Compound; Symmetry; Case; measured; Method; Remark; Result
CuPt-type Ga2AsSb; -; neutral Sb antisite on the As site (Sb_As), 28-atom cell, from the pure elements; -; PBE; doubtful: it includes the strain energy of another functional's geometry; defect formation energy 0.5 eV
PtGe2; Pnnm, No. 58; neutral Pt interstitial (Pt_i), 24-atom cell; -; r2SCAN; -; density of states within about 0.4 eV of the Fermi level 0.285 states/eV per atom
L10 NiFe; P4/mmm, No. 123; (110) surface, 10.7 Å film; -; PBE; -; work function 4.6 eV
fluorite-type SrCl2; Fm-3m, No. 225; -; volume = 28.23 Å³/atom (diffraction); PET-OMAD-S (machine-learned potential); -; volume 27 Å³/atom
Hf2Zr4CN5; P3m1; neutral C-on-N antisite (site 2 of 5), 36-atom cell, from the pure elements; -; PBEsol; doubtful; defect formation energy 1.9 eV
TaWSi4; Cmmm, No. 65; (010) surface, 4.0 Å film; -; r2SCAN; -; work function 4.5 eV
Pt; Fm-3m; (111) surface, 16.0 Å film; -; PBEsol; -; density of states within about 0.2 eV of the Fermi level 1.966 states/eV per atom
Bi2SbGaTe6; Cm; -; -; rev-vdW-DF2; -; volume 33 Å³/atom
W3S4Se2; Cm, No. 8; nanosheet, 2 layers; -; r2SCAN+D3(BJ); -; "mean distance to the nearest neighbour 2.432 Å; height between the outermost atoms 9.647 Å; mean spacing of the layers 6.356 Å"
Hf3ZrN4; Cmmm, No. 65; neutral Hf antisite on the Zr site (Hf_Zr), under +0.75% of biaxial strain in the (001) plane ({110} on the underlying cubic axes), 32-atom cell; -; PBE; -; density of states within about 0.4 eV of the Fermi level 0.293 states/eV per atom
WC-type NbN; -; (11-20) surface, 8.8 Å film; NbN (phase not stated): work function = 3.92 eV; PBEsol; -; work function 4.2 eV
FeB-type HfSi; Pnma; (100) surface, 13.6 Å film; -; PBEsol; -; "mean distance to the nearest neighbour 2.546 Å; distance between the film's outermost nuclei 12.02 Å; shortest distance between two atoms 2.418 Å"
Na3Li5O4; P-43m, No. 215; -; -; PBEsol; -; highest zone-centre vibration of the computed cell 543.6 cm⁻¹
orthorhombic BaSi2; Pnma; N substituting for Si (site 3 of 3), 1 in 16; undoped BaSi2 (Pnma): band gap = 1.3 eV; HSE06; -; "calculated widest gap near the Fermi level 1.211 eV; calculated gap between filled and empty levels 0.000 eV"
MoCoNi3Si7; R3m; neutral Mo-on-Si antisite (site 7 of 7), 36-atom cell; -; r2SCAN; -; "mean outward shift of the defect site's first shell of neighbours 0.086 Å; largest shift of a host atom 0.105 Å"
WMoO6; P4mm, No. 99; neutral W vacancy (V_W), 32-atom cell; -; PBE; -; "calculated widest gap near the Fermi level 1.242 eV; calculated gap between filled and empty levels 0.000 eV"